Simulation summary

## Ho3AsS6 in R3, No. 146
r2SCAN+rVV10 results
density: 5.38 g/cc
E_compound − E_competing phases: 96 meV/atom

## LiFeCl4 in Fdd2, No. 43
r2SCAN+U results
maximum magnetic moment on an individual atom: 4.01 μB
magnetisation μ0M: 0.00 T
energy advantage of parallel spin alignment over the best alternative arrangement: -39 meV per magnetic atom

## CuNbS2 in P-6m2, No. 187
r²SCAN results
magnetization M: 0.00 μB per atom

## CaCu4P2 in P42/mnm, No. 136
HSEsol results
density: 6.02 g/cc
E_compound − E_competing phases: -35 meV/atom

## CsLuSI2 in Pnma, No. 62
GGA-PBE results
magnetization M: 0.00 μB per atom

## UMoTcSb in F-43m, No. 216
GGA-PBE results
magnetization M: 0.00 μB per atom

## Li4FeO5 in I4/m
r2SCAN+U results
maximum magnetic moment on an individual atom: 3.01 μB
magnetisation μ0M: 0.28 T

## Ba3N2(CN2)2 in C2/m, No. 12
r2SCANh results
magnetization M: 0.00 μB per atom

## WBeB in Pnma, No. 62
r²SCAN results
enthalpy of formation: -0.31 eV atom⁻¹

## CaNi2Sn2 in P21/m, No. 11
GGA-PBE results
enthalpy of formation: -0.40 eV atom⁻¹

## manganic chloride in C2/m, No. 12
r2SCANh results
r²SCANh bandgap Eg: 1.82 eV
difference between the direct and fundamental band gaps (r2SCANh): 0.03 eV

## MgZn2-type ThTc2(0001), another cut
r²SCAN results
surface energy per unit area: 1.84 J/m^2

## aluminium monoselenide in R3m, No. 160
r2SCAN+rVV10 results
atomic volume: 25.0 Å³/atom

## calcium pentafluoroaluminate in C2/c, No. 15
r²SCAN results
atomic volume: 11.4 Å³/atom
experimental value: volume = 13.09 Å³/atom (diffraction)

## wurtzite-stannite Cu2CdSiS4
GGA-PBE results
density: 4.19 g/cc
E_compound − E_competing phases: -11 meV/atom
cohesive energy: 3.59 eV atom⁻¹
experimental value: density = 4.27 g/cm³ (orthorhombic, X-ray density)

## TlHgAu(CN)3 in C2/m
r2SCAN+rVV10 results
enthalpy of formation: 0.36 eV atom⁻¹